Calculated properties

1. Co2Fe3 in C2/m, #12, -1.2% biaxial strain in the (001) plane: PET-OMat-S (machine-learned potential) energy relative to the unstrained cell 3.790 meV/atom, mean in-plane stress, positive in tension -4.506 GPa
2. Sc3GaN4 in Cmmm, #65, -1.5% biaxial strain in the (010) plane: r2SCAN longest distance from Ga to its first shell of neighbours 2.338 Å, strain normal to the (010) plane 1.426 %
3. Zr2Fe in Cmcm, #63: LDA density of states within about 0.2 eV of the Fermi level 0.887 states/eV per atom, largest spin moment on one atom 0.001 μB
4. C2F6S in P21/m, #11: r²SCAN+D3(BJ) lattice constant a 5.637 Å, lattice constant b 7.197 Å, lattice constant c 6.167 Å, density 2.326 g/cm³, mean distance to the nearest neighbour 1.441 Å, β of the conventional cell 103.9 °
5. orthorhombic CaCl2 in Pnnm: PBEsol volume 27.4 Å³ per atom; vs experimental value: volume = 28.09 Å³/atom (diffraction)
6. Sn3NbGa2N2 in P3m1, #156: PBEsol+DMFT calculated band gap 0.00 eV
7. SrPb2Br5Cl in Cm, #8: B1WC calculated smallest direct gap 4.366 eV
8. RbSnInBr4Cl2 in C2, #5: WC formation energy -1.21 eV per atom
9. α-CdP2, +1.2% biaxial strain in the (001) plane: M05-2X calculated band gap 3.98 eV; vs experimental value: unstrained CdP2 (P43212): band gap = 2.06 eV (single crystal, 300 K)
10. VGeAs in I4mm, #107: HSEsol volume 14.0 Å³ per atom
11. TiIr4 in I4/m, #87: HSE06 density of states within about 0.4 eV of the Fermi level 0.456 states/eV per atom
12. K2PbBiSb in Ima2, #46: HISS volume 43.1 Å³ per atom
13. Nb3Co2Cu in P-3m1, -2% uniaxial strain along [11-20]: PBEsol lowest optical phonon at the zone centre (negative if imaginary) 110.0 cm⁻¹
14. Ga3Al2PAs4 in R3m, #160, -0.8% uniaxial strain along [11-20]: HSE06 (remark: without LO-TO splitting) highest zone-center phonon 390 cm⁻¹
15. CsRbPb2Br6 in Pmn21, #31: MACE-MPA-0 (machine-learned potential) volume 39.6 Å³ per atom
16. NbGa in Cmcm, #63: PET-OMat-S (machine-learned potential) volume 16.8 Å³ per atom